Relaxed structures from a DFT study of Ru on Hf's site in HfO2 (Pca21)

They can include metastable forms and reference structures, such as a clean host or a free molecule. Learned potentials proposed many of the starting structures, and made any amorphous part.

A periodic cell (Hf31O64Ru, charge +2, atomic moments summing to 1.9 μB), relaxed in r2SCAN with forces of up to 0.24 eV/Å left:
96
Lattice="10.4923 0 0 5.2462 -10.0601 0 5.2462 0 -10.1175" pbc="T T T"
Hf 15.912 -8.877 -10.096
Hf 13.313 -6.171 -10.091
Hf 10.678 -3.883 -10.109
Hf 15.897 -3.841 -10.115
Hf 8.092 -1.228 -10.069
Ru 10.808 -8.848 -10.019
Hf 18.457 -6.206 -10.05
O 19.889 -9.82 -8.967
O 6.7 -0.139 -8.865
O 14.591 -9.893 -8.837
O 11.902 -5.234 -8.825
O 17.146 -5.202 -8.836
O 9.275 -4.822 -8.843
O 14.526 -4.834 -8.843
O 11.968 -0.153 -8.823
O 11.2 -7.92 -8.422
O 16.462 -7.845 -8.323
O 8.596 -7.18 -8.285
O 13.821 -7.214 -8.315
O 5.976 -2.826 -8.325
O 11.217 -2.846 -8.339
O 8.596 -2.157 -8.283
O 13.835 -2.134 -8.302
Hf 13.027 -8.907 -7.553
Hf 18.191 -8.843 -7.556
Hf 15.558 -6.194 -7.554
Hf 7.69 -3.836 -7.565
Hf 12.946 -3.828 -7.565
Hf 5.082 -1.161 -7.601
Hf 10.374 -1.179 -7.551
Hf 10.299 -6.133 -7.548
O 9.088 -9.865 -6.365
O 14.345 -9.871 -6.318
O 6.449 -5.204 -6.316
O 11.694 -5.191 -6.299
O 9.085 -4.841 -6.328
O 14.309 -4.843 -6.31
O 6.477 -0.182 -6.345
O 11.708 -0.17 -6.273
O 7.156 -7.875 -5.772
O 12.39 -7.857 -5.844
O 9.78 -7.21 -5.807
O 15.023 -7.212 -5.769
O 7.163 -2.856 -5.777
O 12.403 -2.828 -5.79
O 4.541 -2.154 -5.795
O 9.791 -2.173 -5.778
Hf 10.668 -8.889 -5.069
Hf 8.046 -6.201 -5.054
Hf 5.409 -3.827 -5.056
Hf 8.044 -1.173 -5.059
Hf 15.912 -8.876 -5.016
Hf 13.279 -6.202 -5.041
Hf 10.675 -3.83 -5.016
Hf 13.293 -1.163 -5.047
O 9.278 -9.86 -3.803
O 14.521 -9.878 -3.812
O 6.65 -5.227 -3.79
O 11.925 -5.216 -3.77
O 9.284 -4.855 -3.795
O 14.539 -4.837 -3.789
O 6.65 -0.197 -3.802
O 11.912 -0.208 -3.701
O 11.196 -7.868 -3.292
O 8.569 -7.203 -3.253
O 3.336 -2.197 -3.275
O 8.585 -2.199 -3.275
O 5.967 -7.88 -3.232
O 13.853 -7.218 -3.228
O 5.959 -2.863 -3.247
O 11.204 -2.867 -3.22
Hf 5.103 -6.174 -2.591
Hf 7.714 -8.865 -2.522
Hf 12.92 -8.893 -2.539
Hf 10.325 -6.202 -2.525
Hf 7.698 -3.861 -2.528
Hf 12.947 -3.861 -2.506
Hf 5.057 -1.184 -2.534
Hf 10.257 -1.179 -2.509
O 14.193 -9.98 -1.342
O 9.006 -9.927 -1.257
O 9.074 -4.841 -1.257
O 6.448 -5.277 -1.247
O 11.68 -5.212 -1.238
O 3.833 -5.009 -1.243
O 6.38 -0.18 -1.248
O 1.072 -0.065 -1.149
O 7.155 -7.911 -0.666
O 12.417 -7.87 -0.737
O 9.748 -7.235 -0.747
O 7.161 -2.879 -0.733
O 1.913 -2.836 -0.733
O 4.524 -2.242 -0.747
O 9.775 -2.184 -0.722
O 4.588 -7.481 -0.587
Hf 8.019 -1.184 -0.006

A periodic cell (Hf31O64Ru, charge -3, atomic moments summing to 1 μB), relaxed in r2SCAN with forces of up to 0.25 eV/Å left:
96
Lattice="10.4923 0 0 5.2462 -10.0601 0 5.2462 0 -10.1175" pbc="T T T"
Hf 13.282 -6.175 -10.102
Hf 18.545 -6.199 -10.102
Hf 10.646 -3.865 -10.114
Hf 15.917 -3.838 -10.092
Hf 8.035 -1.163 -10.08
Hf 13.306 -1.164 -10.087
O 14.537 -9.896 -8.881
O 11.846 -0.229 -8.897
O 19.665 -9.951 -8.832
O 11.885 -5.241 -8.836
O 17.133 -5.238 -8.827
O 14.519 -4.861 -8.846
O 9.26 -4.826 -8.839
O 6.727 -0.29 -8.75
O 16.432 -7.911 -8.342
O 8.555 -7.186 -8.303
O 13.801 -7.225 -8.335
O 5.935 -2.875 -8.289
O 11.194 -2.883 -8.294
O 8.598 -2.22 -8.269
O 13.827 -2.242 -8.318
O 11.181 -7.908 -7.835
Hf 18.231 -8.932 -7.687
Hf 5.09 -1.098 -7.654
Hf 12.876 -8.901 -7.591
Hf 15.556 -6.228 -7.601
Hf 7.68 -3.88 -7.556
Hf 12.929 -3.874 -7.567
Hf 10.308 -1.189 -7.608
Hf 10.266 -6.232 -7.512
O 14.333 -9.896 -6.368
O 11.735 -0.222 -6.38
O 9.099 -9.851 -6.332
O 6.394 -5.223 -6.296
O 11.678 -5.229 -6.281
O 9.013 -4.866 -6.273
O 14.302 -4.848 -6.32
O 6.455 -0.213 -6.28
O 17.685 -7.903 -5.936
O 15.003 -7.223 -5.85
O 12.41 -2.864 -5.765
O 7.16 -2.847 -5.769
O 4.531 -2.164 -5.785
O 9.795 -2.177 -5.768
O 12.487 -7.954 -5.585
O 9.755 -7.156 -5.639
Hf 15.948 -8.884 -5.155
Hf 10.667 -8.868 -5.078
Hf 8.042 -1.153 -5.071
Hf 13.308 -1.164 -5.074
Hf 7.94 -6.296 -4.953
Hf 13.303 -6.204 -5.03
Hf 10.649 -3.856 -5.015
Hf 5.414 -3.833 -5.034
O 14.531 -9.81 -3.852
O 11.873 -0.137 -3.857
O 9.286 -9.884 -3.826
O 11.929 -5.214 -3.765
O 6.72 -5.076 -3.783
O 14.559 -4.861 -3.789
O 9.308 -4.833 -3.752
O 6.655 -0.19 -3.791
O 6.15 -7.606 -3.661
O 3.322 -2.171 -3.256
O 8.586 -2.144 -3.274
O 11.179 -7.892 -3.208
O 8.594 -7.197 -3.175
O 13.851 -7.193 -3.221
O 5.946 -2.804 -3.232
O 11.207 -2.838 -3.235
Hf 12.918 -8.879 -2.563
Hf 7.607 -8.883 -2.494
Hf 5.099 -6.273 -2.482
Hf 10.318 -6.197 -2.508
Hf 7.718 -3.803 -2.508
Hf 12.943 -3.839 -2.499
Hf 5.058 -1.135 -2.526
Hf 10.329 -1.094 -2.524
O 14.221 -9.931 -1.331
O 9.098 -9.823 -1.275
O 6.467 -5.202 -1.26
O 3.842 -4.796 -1.261
O 1.393 -0.456 -1.304
O 6.439 -0.18 -1.284
O 11.697 -5.22 -1.249
O 9.078 -4.82 -1.247
Ru 5.45 -8.847 -0.903
O 7.179 -7.828 -0.752
O 12.412 -7.888 -0.723
O 9.792 -7.168 -0.686
O 4.509 -7.077 -0.7
O 7.153 -2.859 -0.695
O 4.545 -2.158 -0.711
O 9.788 -2.18 -0.734
O 1.953 -2.93 -0.645
Hf 10.647 -8.891 -0.027

A periodic cell (Hf31O64Ru, charge +3, atomic moments summing to 0.9 μB), relaxed in r2SCAN with forces of up to 0.22 eV/Å left:
96
Lattice="10.4923 0 0 5.2462 -10.0601 0 5.2462 0 -10.1175" pbc="T T T"
Hf 15.917 -8.877 -10.082
Hf 13.335 -6.15 -10.078
Hf 10.677 -3.901 -10.113
Hf 8.112 -1.252 -10.062
Ru 10.844 -8.85 -10.006
Hf 18.43 -6.174 -10.034
O 19.981 -9.861 -9.041
O 6.758 -0.104 -8.867
O 14.626 -9.905 -8.835
O 11.902 -5.232 -8.822
O 17.138 -5.185 -8.825
O 9.272 -4.829 -8.847
O 14.526 -4.828 -8.849
O 12.018 -0.122 -8.817
O 11.208 -7.922 -8.388
O 11.23 -2.836 -8.364
O 16.463 -7.821 -8.324
O 8.603 -7.192 -8.29
O 13.833 -7.208 -8.315
O 5.991 -2.81 -8.34
O 8.61 -2.156 -8.275
O 13.85 -2.127 -8.311
Hf 7.698 -3.828 -7.559
Hf 12.948 -3.816 -7.567
Hf 5.098 -1.175 -7.585
Hf 13.057 -8.893 -7.532
Hf 18.158 -8.808 -7.51
Hf 15.558 -6.176 -7.543
Hf 10.302 -6.122 -7.536
Hf 10.393 -1.184 -7.543
O 9.088 -9.856 -6.399
O 6.485 -0.174 -6.35
O 14.356 -9.87 -6.313
O 6.454 -5.195 -6.313
O 11.693 -5.18 -6.299
O 9.088 -4.835 -6.328
O 14.31 -4.832 -6.318
O 11.702 -0.153 -6.259
O 12.383 -7.85 -5.839
O 9.767 -7.207 -5.807
O 15.017 -7.202 -5.763
O 7.151 -2.848 -5.784
O 12.392 -2.811 -5.804
O 9.786 -2.172 -5.781
O 4.535 -2.142 -5.798
O 7.137 -7.86 -5.745
Hf 10.664 -8.888 -5.074
Hf 8.048 -6.184 -5.05
Hf 5.404 -3.817 -5.062
Hf 8.037 -1.171 -5.066
Hf 13.281 -1.154 -5.051
Hf 15.892 -8.872 -4.999
Hf 13.267 -6.186 -5.046
Hf 10.672 -3.824 -5.012
O 9.265 -9.853 -3.815
O 14.508 -9.88 -3.819
O 6.641 -5.219 -3.795
O 11.919 -5.213 -3.768
O 9.28 -4.859 -3.798
O 14.523 -4.817 -3.807
O 6.635 -0.206 -3.809
O 11.898 -0.205 -3.69
O 11.194 -7.868 -3.296
O 3.33 -2.192 -3.287
O 8.585 -2.214 -3.295
O 5.962 -7.88 -3.19
O 8.563 -7.201 -3.245
O 13.862 -7.221 -3.238
O 5.955 -2.868 -3.244
O 11.204 -2.868 -3.218
Hf 12.913 -8.904 -2.554
Hf 5.097 -6.139 -2.644
Hf 7.727 -8.876 -2.546
Hf 10.329 -6.199 -2.529
Hf 7.706 -3.862 -2.538
Hf 12.942 -3.856 -2.511
Hf 5.05 -1.188 -2.54
Hf 10.232 -1.185 -2.516
O 14.135 -10.033 -1.383
O 8.975 -9.935 -1.256
O 3.841 -5.046 -1.253
O 9.078 -4.842 -1.263
O 6.446 -5.345 -1.236
O 11.68 -5.215 -1.234
O 6.346 -0.177 -1.242
O 1.038 -0.086 -1.121
O 4.519 -2.264 -0.762
O 12.451 -7.863 -0.741
O 9.754 -7.24 -0.748
O 7.153 -2.908 -0.745
O 1.915 -2.845 -0.732
O 9.762 -2.194 -0.732
O 7.166 -7.952 -0.618
O 4.57 -7.565 -0.49
Hf 10.65 -3.838 -0.005
Hf 7.997 -1.206 -0.024

A periodic cell (Hf31O64Ru, net moment 2 μB), relaxed in DD-RSH-CAM with forces of up to 0.15 eV/Å left:
96
Lattice="10.4923 0 0 5.2462 -10.0601 0 5.2462 0 -10.1175" pbc="T T T"
Hf 15.895 -8.879 -10.104
Hf 13.3 -6.173 -10.08
Hf 18.531 -6.248 -10.065
Hf 10.668 -3.863 -10.104
Hf 15.914 -3.856 -10.112
Hf 8.029 -1.182 -10.113
Ru 10.868 -8.781 -9.943
O 14.545 -9.88 -8.856
O 19.837 -9.83 -8.943
O 11.928 -0.16 -8.854
O 6.681 -0.086 -8.877
O 11.919 -5.194 -8.826
O 17.169 -5.202 -8.84
O 9.293 -4.83 -8.832
O 14.543 -4.837 -8.835
O 16.465 -7.864 -8.321
O 8.579 -7.169 -8.268
O 13.843 -7.191 -8.297
O 5.982 -2.812 -8.341
O 11.219 -2.836 -8.335
O 8.577 -2.154 -8.318
O 13.836 -2.145 -8.298
O 11.202 -7.856 -8.234
Hf 18.214 -8.872 -7.596
Hf 15.583 -6.198 -7.56
Hf 7.701 -3.837 -7.569
Hf 12.953 -3.831 -7.556
Hf 10.34 -1.169 -7.586
Hf 5.072 -1.139 -7.617
Hf 12.99 -8.859 -7.543
Hf 10.313 -6.158 -7.537
O 9.09 -9.872 -6.352
O 14.345 -9.878 -6.334
O 6.447 -5.197 -6.309
O 11.697 -5.187 -6.296
O 9.064 -4.847 -6.304
O 14.318 -4.847 -6.303
O 6.471 -0.176 -6.346
O 11.716 -0.178 -6.326
O 7.164 -7.883 -5.793
O 12.414 -7.88 -5.767
O 9.783 -7.197 -5.756
O 15.029 -7.212 -5.782
O 7.15 -2.851 -5.786
O 12.397 -2.84 -5.783
O 4.536 -2.167 -5.805
O 9.783 -2.183 -5.816
Hf 10.664 -8.888 -5.055
Hf 15.919 -8.895 -5.054
Hf 8.049 -1.18 -5.059
Hf 13.293 -1.171 -5.058
Hf 8.035 -6.216 -5.028
Hf 13.294 -6.202 -5.022
Hf 5.409 -3.839 -5.04
Hf 10.658 -3.834 -5.012
O 9.277 -9.884 -3.805
O 14.535 -9.886 -3.832
O 6.658 -5.216 -3.776
O 11.92 -5.211 -3.777
O 9.292 -4.876 -3.782
O 14.546 -4.867 -3.771
O 6.654 -0.198 -3.804
O 11.909 -0.191 -3.786
O 5.968 -7.884 -3.268
O 11.185 -7.887 -3.267
O 5.959 -2.857 -3.253
O 3.336 -2.202 -3.28
O 8.598 -2.227 -3.318
O 8.559 -7.215 -3.224
O 13.84 -7.218 -3.229
O 11.209 -2.862 -3.235
Hf 7.669 -8.905 -2.509
Hf 12.93 -8.906 -2.527
Hf 5.093 -6.236 -2.508
Hf 10.321 -6.219 -2.511
Hf 7.705 -3.857 -2.522
Hf 12.947 -3.87 -2.504
Hf 5.058 -1.183 -2.527
Hf 10.29 -1.157 -2.49
O 8.888 -0.01 -1.405
O 9.026 -9.911 -1.269
O 11.694 -5.218 -1.251
O 9.074 -4.853 -1.253
O 6.359 -0.165 -1.259
O 6.456 -5.245 -1.239
O 3.834 -4.951 -1.238
O 1.132 -0.125 -1.245
O 12.405 -7.888 -0.726
O 9.763 -7.212 -0.723
O 1.913 -2.852 -0.738
O 7.141 -2.857 -0.749
O 4.503 -2.217 -0.746
O 9.769 -2.216 -0.727
O 7.186 -7.906 -0.642
O 4.597 -7.37 -0.649
Hf 8.029 -1.174 -0.006

A periodic cell (Hf31O64Ru, charge -1, net moment 1 μB), relaxed in DD-RSH-CAM with forces of up to 0.14 eV/Å left:
96
Lattice="10.4923 0 0 5.2462 -10.0601 0 5.2462 0 -10.1175" pbc="T T T"
Hf 15.892 -8.879 -10.107
Hf 18.571 -6.258 -10.091
Hf 13.279 -6.194 -10.101
Hf 15.917 -3.868 -10.106
Hf 10.659 -3.843 -10.107
Ru 10.841 -8.825 -9.923
O 14.525 -9.879 -8.859
O 19.799 -9.855 -8.898
O 11.908 -0.177 -8.857
O 11.913 -5.199 -8.837
O 17.166 -5.215 -8.844
O 9.293 -4.833 -8.837
O 14.537 -4.844 -8.837
O 6.656 -0.163 -8.829
O 16.458 -7.882 -8.315
O 8.581 -7.18 -8.274
O 13.839 -7.207 -8.318
O 5.965 -2.844 -8.321
O 11.215 -2.844 -8.321
O 8.575 -2.169 -8.318
O 13.835 -2.163 -8.299
O 11.219 -7.857 -8.224
Hf 12.962 -8.874 -7.56
Hf 18.215 -8.887 -7.607
Hf 10.314 -6.172 -7.552
Hf 15.582 -6.204 -7.576
Hf 7.695 -3.85 -7.576
Hf 12.954 -3.842 -7.564
Hf 10.324 -1.173 -7.593
Hf 5.076 -1.147 -7.609
O 9.087 -9.875 -6.337
O 14.335 -9.886 -6.336
O 6.444 -5.206 -6.312
O 11.697 -5.193 -6.304
O 14.32 -4.852 -6.308
O 9.065 -4.849 -6.305
O 6.462 -0.178 -6.318
O 11.714 -0.185 -6.335
O 7.172 -7.887 -5.799
O 12.422 -7.887 -5.758
O 9.792 -7.197 -5.758
O 15.028 -7.216 -5.798
O 7.155 -2.854 -5.786
O 12.404 -2.848 -5.777
O 4.537 -2.175 -5.787
O 9.786 -2.181 -5.811
Hf 15.923 -8.893 -5.065
Hf 8.047 -1.182 -5.051
Hf 13.295 -1.172 -5.051
Hf 10.666 -8.885 -5.046
Hf 8.034 -6.216 -5.031
Hf 13.303 -6.207 -5.024
Hf 5.415 -3.851 -5.031
Hf 10.659 -3.836 -5.021
O 9.286 -9.886 -3.799
O 14.544 -9.882 -3.829
O 6.682 -5.198 -3.781
O 11.921 -5.21 -3.785
O 9.301 -4.868 -3.783
O 14.549 -4.871 -3.767
O 6.666 -0.189 -3.791
O 11.909 -0.182 -3.796
O 5.965 -7.874 -3.296
O 11.192 -7.885 -3.258
O 5.958 -2.846 -3.252
O 3.333 -2.189 -3.264
O 8.599 -2.213 -3.306
O 8.573 -7.215 -3.239
O 13.829 -7.219 -3.243
O 11.207 -2.856 -3.241
Hf 7.652 -8.885 -2.49
Hf 12.942 -8.905 -2.513
Hf 5.084 -6.262 -2.459
Hf 10.323 -6.214 -2.513
Hf 12.948 -3.864 -2.506
Hf 7.704 -3.847 -2.519
Hf 5.066 -1.173 -2.519
Hf 10.306 -1.151 -2.484
O 14.174 -10.042 -1.381
O 9.044 -9.885 -1.266
O 6.451 -5.193 -1.25
O 11.701 -5.218 -1.262
O 9.069 -4.856 -1.257
O 1.19 -0.171 -1.255
O 6.377 -0.161 -1.258
O 3.829 -4.878 -1.242
O 7.159 -7.851 -0.722
O 12.397 -7.895 -0.722
O 4.554 -7.256 -0.695
O 9.778 -7.202 -0.722
O 1.913 -2.859 -0.725
O 7.143 -2.839 -0.74
O 4.508 -2.184 -0.733
O 9.779 -2.216 -0.72
Hf 2.762 -1.161 0
Hf 8.044 -1.165 0

A periodic cell (Hf31O64Ru, charge -2), relaxed in DD-RSH-CAM with forces of up to 0.13 eV/Å left:
96
Lattice="10.4923 0 0 5.2462 -10.0601 0 5.2462 0 -10.1175" pbc="T T T"
Hf 15.889 -8.875 -10.116
Hf 18.594 -6.259 -10.104
Hf 13.274 -6.194 -10.114
Hf 15.92 -3.872 -10.109
Hf 10.649 -3.841 -10.114
Hf 13.296 -1.164 -10.111
Ru 10.951 -8.799 -9.841
O 14.522 -9.884 -8.884
O 19.783 -9.878 -8.885
O 17.155 -5.224 -8.853
O 11.899 -0.18 -8.871
O 11.898 -5.221 -8.838
O 9.28 -4.827 -8.847
O 14.53 -4.845 -8.842
O 6.685 -0.242 -8.791
O 16.445 -7.896 -8.307
O 8.556 -7.165 -8.264
O 13.819 -7.205 -8.322
O 5.951 -2.866 -8.312
O 11.213 -2.853 -8.324
O 8.584 -2.184 -8.326
O 13.833 -2.181 -8.294
O 11.155 -7.893 -7.99
Hf 12.919 -8.872 -7.579
Hf 18.228 -8.898 -7.625
Hf 15.576 -6.207 -7.587
Hf 7.688 -3.852 -7.59
Hf 12.947 -3.855 -7.571
Hf 10.312 -1.174 -7.612
Hf 5.076 -1.142 -7.619
Hf 10.298 -6.169 -7.54
O 14.334 -9.885 -6.359
O 11.717 -0.19 -6.359
O 9.088 -9.87 -6.337
O 6.438 -5.211 -6.317
O 11.697 -5.196 -6.301
O 14.318 -4.852 -6.313
O 9.055 -4.841 -6.304
O 6.459 -0.188 -6.302
O 7.179 -7.894 -5.804
O 15.036 -7.208 -5.8
O 7.155 -2.854 -5.793
O 12.405 -2.852 -5.779
O 4.535 -2.174 -5.783
O 9.788 -2.175 -5.818
O 12.458 -7.917 -5.69
O 9.79 -7.165 -5.706
Hf 10.67 -8.872 -5.06
Hf 15.923 -8.897 -5.088
Hf 8.044 -1.174 -5.066
Hf 13.295 -1.169 -5.062
Hf 8.027 -6.218 -5.029
Hf 13.307 -6.207 -5.019
Hf 5.415 -3.852 -5.037
Hf 10.656 -3.832 -5.024
O 9.282 -9.88 -3.811
O 14.538 -9.872 -3.847
O 6.688 -5.183 -3.788
O 11.919 -5.207 -3.788
O 9.301 -4.86 -3.784
O 14.549 -4.867 -3.774
O 6.66 -0.194 -3.79
O 11.897 -0.178 -3.833
O 5.961 -7.868 -3.317
O 5.952 -2.842 -3.256
O 3.324 -2.178 -3.265
O 8.596 -2.215 -3.326
O 11.178 -7.894 -3.242
O 8.569 -7.204 -3.232
O 13.823 -7.205 -3.226
O 11.202 -2.855 -3.245
Hf 7.646 -8.892 -2.506
Hf 12.936 -8.904 -2.523
Hf 10.323 -6.212 -2.519
Hf 12.947 -3.857 -2.508
Hf 7.703 -3.839 -2.524
Hf 5.063 -1.162 -2.53
Hf 10.311 -1.139 -2.489
Hf 5.08 -6.271 -2.441
O 8.889 -0.024 -1.421
O 9.057 -9.868 -1.282
O 6.454 -5.177 -1.257
O 11.705 -5.216 -1.273
O 9.071 -4.851 -1.264
O 3.83 -4.842 -1.252
O 1.228 -0.222 -1.305
O 6.367 -0.155 -1.266
O 7.225 -7.832 -0.772
O 12.415 -7.906 -0.714
O 4.568 -7.192 -0.693
O 9.812 -7.173 -0.706
O 1.917 -2.87 -0.715
O 7.142 -2.835 -0.741
O 4.512 -2.174 -0.739
O 9.781 -2.22 -0.725
Hf 2.753 -1.143 -0.021

A periodic cell (Hf31O64Ru, charge -3, net moment 1 μB), relaxed in DD-RSH-CAM with forces of up to 0.12 eV/Å left:
96
Lattice="10.4923 0 0 5.2462 -10.0601 0 5.2462 0 -10.1175" pbc="T T T"
Hf 13.202 -6.265 -10.09
Hf 18.575 -6.222 -10.115
Hf 15.903 -3.878 -10.106
Hf 10.634 -3.834 -10.112
Ru 10.952 -8.519 -9.744
O 14.512 -9.88 -8.906
O 19.702 -9.854 -8.871
O 9.263 -4.824 -8.861
O 11.867 -0.192 -8.9
O 11.877 -5.221 -8.812
O 17.135 -5.22 -8.847
O 14.516 -4.854 -8.84
O 6.662 -0.183 -8.845
O 16.422 -7.902 -8.309
O 13.761 -7.189 -8.259
O 11.208 -2.859 -8.319
O 5.948 -2.847 -8.314
O 8.575 -2.176 -8.319
O 13.836 -2.184 -8.318
O 8.539 -7.148 -8.24
Hf 5.076 -1.099 -7.659
Hf 12.902 -8.901 -7.565
Hf 18.213 -8.909 -7.646
Hf 15.565 -6.205 -7.587
Hf 7.692 -3.852 -7.6
Hf 12.954 -3.861 -7.582
Hf 10.306 -1.173 -7.632
O 11.034 -8.094 -7.477
Hf 10.303 -6.237 -7.526
O 9.098 -9.871 -6.351
O 14.357 -9.894 -6.379
O 11.73 -0.197 -6.399
O 6.442 -5.217 -6.32
O 11.721 -5.239 -6.293
O 9.08 -4.849 -6.333
O 14.33 -4.843 -6.316
O 6.511 -0.28 -6.31
O 7.192 -7.901 -5.805
O 15.059 -7.188 -5.791
O 7.185 -2.897 -5.771
O 12.411 -2.869 -5.787
O 4.546 -2.177 -5.809
O 9.8 -2.186 -5.817
O 9.79 -7.088 -5.593
O 12.569 -7.99 -5.54
Hf 10.706 -8.841 -5.152
Hf 15.926 -8.902 -5.116
Hf 8.053 -1.187 -5.07
Hf 13.313 -1.173 -5.092
Hf 8.017 -6.211 -5.023
Hf 13.321 -6.203 -5.005
Hf 10.665 -3.859 -5.036
Hf 5.418 -3.843 -5.045
O 9.293 -9.875 -3.854
O 14.538 -9.873 -3.865
O 11.89 -0.175 -3.904
O 6.68 -5.185 -3.769
O 11.921 -5.204 -3.781
O 14.558 -4.868 -3.784
O 9.29 -4.842 -3.782
O 6.654 -0.195 -3.811
O 5.946 -7.883 -3.343
O 11.196 -2.856 -3.254
O 5.95 -2.836 -3.262
O 3.331 -2.177 -3.288
O 8.589 -2.207 -3.307
O 11.163 -7.904 -3.221
O 8.552 -7.193 -3.225
O 13.829 -7.18 -3.183
Hf 7.656 -8.927 -2.566
Hf 12.937 -8.9 -2.556
Hf 5.075 -1.14 -2.56
Hf 5.099 -6.262 -2.452
Hf 10.29 -6.227 -2.515
Hf 7.704 -3.837 -2.505
Hf 12.937 -3.84 -2.507
Hf 10.325 -1.134 -2.498
O 14.182 -10.045 -1.429
O 1.395 -0.384 -1.432
O 9.11 -9.83 -1.304
O 11.687 -5.228 -1.269
O 9.044 -4.865 -1.253
O 3.818 -4.814 -1.273
O 6.408 -0.165 -1.29
O 6.435 -5.159 -1.24
O 7.18 -7.813 -0.916
O 4.516 -2.157 -0.752
O 12.42 -7.905 -0.711
O 9.781 -7.176 -0.672
O 4.561 -7.101 -0.673
O 1.929 -2.913 -0.683
O 7.143 -2.826 -0.731
O 9.79 -2.21 -0.732
Hf 2.754 -1.129 -0.05
Hf 10.65 -8.885 -0.026
Hf 8.06 -1.136 -0.019

A periodic cell (Hf31O64Ru, charge -4), relaxed in DD-RSH-CAM with forces of up to 0.31 eV/Å left:
96
Lattice="10.4923 0 0 5.2462 -10.0601 0 5.2462 0 -10.1175" pbc="T T T"
Hf 13.273 -6.188 -10.102
Hf 18.542 -6.202 -10.092
Hf 15.916 -3.843 -10.089
Hf 8.029 -1.159 -10.086
Hf 13.29 -1.181 -10.081
O 14.529 -9.898 -8.887
O 11.839 -0.221 -8.897
O 19.655 -9.964 -8.832
O 11.881 -5.232 -8.836
O 17.129 -5.227 -8.818
O 14.521 -4.86 -8.839
O 9.256 -4.83 -8.834
O 6.728 -0.296 -8.736
O 16.432 -7.906 -8.354
O 8.549 -7.18 -8.287
O 13.804 -7.218 -8.329
O 5.937 -2.87 -8.296
O 11.2 -2.874 -8.312
O 8.601 -2.225 -8.277
O 13.832 -2.247 -8.316
O 11.181 -7.899 -7.834
Hf 18.226 -8.93 -7.689
Hf 12.872 -8.893 -7.588
Hf 15.559 -6.227 -7.597
Hf 12.927 -3.873 -7.564
Hf 10.303 -1.19 -7.613
Hf 5.088 -1.103 -7.647
Hf 10.259 -6.228 -7.503
Hf 7.679 -3.875 -7.542
O 14.334 -9.903 -6.376
O 11.73 -0.213 -6.384
O 9.096 -9.856 -6.337
O 6.382 -5.212 -6.292
O 11.672 -5.211 -6.279
O 9.003 -4.874 -6.265
O 14.295 -4.858 -6.321
O 6.452 -0.199 -6.273
O 17.677 -7.9 -5.96
O 15.001 -7.227 -5.857
O 12.406 -2.858 -5.772
O 7.156 -2.835 -5.782
O 4.529 -2.169 -5.791
O 9.793 -2.182 -5.788
O 12.488 -7.943 -5.596
O 9.752 -7.162 -5.638
Hf 15.953 -8.882 -5.154
Hf 10.677 -8.862 -5.059
Hf 8.045 -1.15 -5.066
Hf 13.313 -1.161 -5.069
Hf 13.309 -6.198 -5.024
Hf 5.411 -3.835 -5.012
Hf 10.645 -3.845 -5
Hf 7.926 -6.317 -4.93
O 14.534 -9.823 -3.873
O 11.879 -0.121 -3.869
O 9.31 -9.909 -3.841
O 11.931 -5.203 -3.765
O 6.748 -5.042 -3.799
O 14.557 -4.865 -3.786
O 6.68 -0.176 -3.78
O 6.209 -7.554 -3.723
O 9.322 -4.85 -3.747
O 3.329 -2.176 -3.265
O 8.606 -2.161 -3.298
O 11.195 -7.892 -3.207
O 8.607 -7.204 -3.165
O 13.848 -7.186 -3.238
O 5.958 -2.789 -3.239
O 11.22 -2.828 -3.238
Hf 7.543 -8.857 -2.456
Hf 12.968 -8.878 -2.537
Hf 10.325 -6.208 -2.501
Hf 7.729 -3.802 -2.509
Hf 12.957 -3.842 -2.499
Hf 5.062 -1.125 -2.523
Hf 10.33 -1.06 -2.497
Hf 5.101 -6.377 -2.417
O 14.178 -10 -1.343
O 9.091 -9.82 -1.281
O 6.461 -5.2 -1.269
O 3.844 -4.811 -1.258
O 1.406 -0.445 -1.319
O 6.419 -0.169 -1.278
O 11.706 -5.219 -1.247
O 9.08 -4.828 -1.246
Ru 5.422 -8.84 -0.991
O 12.417 -7.895 -0.722
O 7.185 -7.813 -0.724
O 9.806 -7.157 -0.683
O 4.486 -7.091 -0.657
O 7.14 -2.863 -0.709
O 4.534 -2.163 -0.721
O 9.788 -2.194 -0.73
O 1.954 -2.936 -0.647
Hf 10.636 -8.888 -0.03
Hf 5.391 -3.873 -0.002
